Volume: calculated and measured

MnC6N2H4Br2 (P21). Calculations give 14.58 Å³/atom with r2SCAN+rVV10. Experiment gives 15.32 Å³/atom (298 K, diffraction).

BaCuFeF7 (Cc). Calculations give 13.29 Å³/atom with r2SCAN and 13.18 Å³/atom with r2SCAN+U. Measurements give 13.19 Å³/atom (diffraction).

CaH4C4O6 (C2221). Calculations give 9.08 Å³/atom with r2SCAN. In the lab it is 9.19 Å³/atom (298 K, diffraction) and 9.12 Å³/atom (293 K, diffraction).

Mn2CrSbO6 (P21/c). Calculations give 10.56 Å³/atom with r2SCAN+U+rVV10, 10.64 Å³/atom with r2SCAN+U, 11.1 Å³/atom with PBE+U and 10.56 Å³/atom with r2SCAN. Experiment gives 10.63 Å³/atom (300 K, diffraction).

C2H6AlF4N5 (Fdd2). Calculations give 9.15 Å³/atom with r2SCAN+rVV10. In the lab it is 9.29 Å³/atom (293 K, diffraction).

BaBiBS4 (C2/m). Calculations give 22.93 Å³/atom with LDA, 25.66 Å³/atom with PET-MAD-S 1.6 (machine-learned potential), 24.76 Å³/atom with PET-MAD-S 1.6+D3(BJ) (machine-learned potential), 24.64 Å³/atom with r2SCAN+rVV10, 25.77 Å³/atom with HSE06, 25.57 Å³/atom with r2SCAN, 23.63 Å³/atom with PBEsol and 25.97 Å³/atom with PBE. In the lab it is 24.76 Å³/atom (293 K, diffraction).

C28H18N6 (P-1). Calculations give 9.572 Å³/atom with r2SCAN+D3(BJ), 9.38 Å³/atom with r2SCAN+rVV10, 9.921 Å³/atom with HSE06+D3 and 9.646 Å³/atom with rVV10. Experiment gives 10.11 Å³/atom (273 K, diffraction).

KFe(CO)3(CN)3 (R-3). Calculations give 17.11 Å³/atom with r2SCAN+rVV10. Measurements give 18.49 Å³/atom (293 K, diffraction).

K4Ti2(PO4)F9 (P21/c). Calculations give 15.36 Å³/atom with r2SCAN. Experiment gives 15.61 Å³/atom (298 K, diffraction).

Er2(SeO3)3 (P-1). Calculations give 14.88 Å³/atom with r2SCAN. Experiment gives 14.99 Å³/atom (diffraction).

Pr3Tl (Pm-3m). Calculations give 31.78 Å³/atom with r2SCAN. Measurements give 29.88 Å³/atom (diffraction) and 31.44 Å³/atom (diffraction).

PdSe2 (Pbca). Calculations give 19.4 Å³/atom with PBEsol, 19.17 Å³/atom with LDA, 20.97 Å³/atom with optPBE-vdW, 20.21 Å³/atom with r2SCAN, 20.12 Å³/atom with rev-vdW-DF2 and 20.09 Å³/atom with optB86b-vdW. In the lab it is 21.20 Å³/atom (diffraction).

C6H4N4S (Pbcn). Calculations give 10.91 Å³/atom with r2SCAN+rVV10. Experiment gives 11.43 Å³/atom (123 K, diffraction).

C6H2BrClI2 (P21). Calculations give 18.68 Å³/atom with r2SCAN+rVV10. Measurements give 19.05 Å³/atom (173 K, diffraction).

C7H8AgN5O3 (P-1). Calculations give 9.27 Å³/atom with r2SCAN+rVV10. In the lab it is 10.00 Å³/atom (298 K, diffraction).

NpSn3 (Pm-3m). Calculations give 23.19 Å³/atom with LDA, 25.76 Å³/atom with optPBE-vdW, 25.34 Å³/atom with PET-OMat-S (machine-learned potential), 23.8 Å³/atom with PBEsol, 25.66 Å³/atom with r2SCAN, 26.13 Å³/atom with HSE06 and 25.33 Å³/atom with SevenNet-l3i5 (machine-learned potential). Experiment gives 24.77 Å³/atom (diffraction).